Simulation summary

With PBEsol, we obtain for BaSr2TeS2 (space group Cc) an E$_f$ of -1.99 eV/atom.
Calculations on the (100) surface of Au2In (space group Cmc21) (4.4 Å film) with vdW-DF-cx (remark: doubtful: it includes the strain energy of another functional's geometry) yield a specific surface energy of 1.01 J/m^2.
Calculations on the (110) surface of Y2NiIn (space group P4/mmm) (7.2 Å film) with HSE06 yield a workfunction of 3.38 eV.
With rigid-ion Morse (force field), we obtain for Al2O3 (space group C2/c) an average volume per atom of 11.0 Å^3/atom. As measured, Al2O3 (R-3c) has a volume of 8.47 Å³/atom (300 K, diffraction).
With r2SCAN, we obtain for the point defect Hf$_{\mathrm{V}}$ in B2 RuV (space group Pm-3m, no. 221) (1 in 16) an a-axis lattice constant of 3.003 angstrom, an average distance from the dopant site to its 8 nearest neighbors of 2.688 angstrom and a volume change per atom of 1.730 %.
With r2SCAN, we obtain for the (100) surface of Ti6Ni2N (space group C2/m) (15.1 Å film) a specific surface energy of 2.58 J/m^2.
Calculations on the PtCoGe$_4$ (11-20) surface (space group R-3m, no. 166) (8.1 Å film) with r2SCAN+rVV10 yield a DOS within ~0.2 eV of E$_F$ of 0.515 states/eV per atom.
With r2SCAN, we obtain for the point defect Bi$_{\mathrm{Ca}}$ in kutnohorite MnCaC$_2$O$_6$ (1 in 4) an a-axis lattice constant of 4.896 angstrom, a lattice parameter c of 16.70 angstrom, an average distance from the dopant site to its 6 nearest neighbors of 2.525 angstrom and a volume change per atom of 2.946 %.
Calculations on the point defect Sb$_{\mathrm{Bi}}$ in BiLuO$_3$ (space group R3c, no. 161) (12.5% Sb) with HSE06 yield a calculated widest gap in the density of states around E$_F$ of 4.278 eV and a calculated HOMO-LUMO gap of 4.278 eV.
Calculations on Ga$_5$Zn$_3$ (space group R-3m, no. 166) with HSE12s yield a DOS within ~0.4 eV of E$_F$ of 0.314 states/eV per atom.
With PBEsol, we obtain for a neutral N interstitial in MgTi4N5 (space group Immm) (50-atom cell) a DOS within ~0.4 eV of E$_F$ of 0.291 states/eV per atom.
With r2SCAN+D3(BJ), we obtain for Bi$_4$SeS$_3$Cl$_4$ (space group Pm, no. 6) a mean interatomic distance between sulfur and its 3 nearest neighbouring atoms of 2.683 angstrom and a mean interatomic distance between selenium and its 3 nearest neighbouring atoms of 2.784 angstrom.
With HSE06, we obtain for Zr substituting for La (site 1 of 2) in Ca3La3Sn4 (space group Amm2) (1 in 9) a DOS within ~0.4 eV of E$_F$ of 0.438 states/eV per atom.
With EAM (force field), we obtain for Pd$_7$Pt$_3$ (space group C2/m, no. 12) a lowest optical phonon frequency at Γ (imaginary shown as negative) of 68.55 cm^-1.
With MACE-MPA-0 (machine-learned potential), we obtain for Sc$_4$RbCs$_3$S$_8$ (space group R3m, no. 160) a K$_0$ of 46 GPa.
Calculations on the CdNaRbO$_2$ (001) surface (space group C2/c, no. 15) (4.8 Å film) with PBEsol yield an ionization potential of 3.53 eV.